Q: What does r2SCAN give for Pt3Bi2S2 (I213)?
A: The atomic volume is 21.9 Å³ per atom.
As measured, Pt3Bi2S2 (I213) has a volume of 21.25 Å³/atom (diffraction).

Task: estimate the r2SCAN result for K2BiRuO6 (R-3).
Answer: ΔHf -1.33 eV per atom

Q: What does rev-vdW-DF2 give for GeSiHF7 (R3m)?
A: The mass per unit volume is 2.38 g/cc.

Task: estimate the r2SCAN result for CdAgPd2 (I4/mmm).
Answer: modulus of rigidity (G) 35 GPa and elastic modulus 97 GPa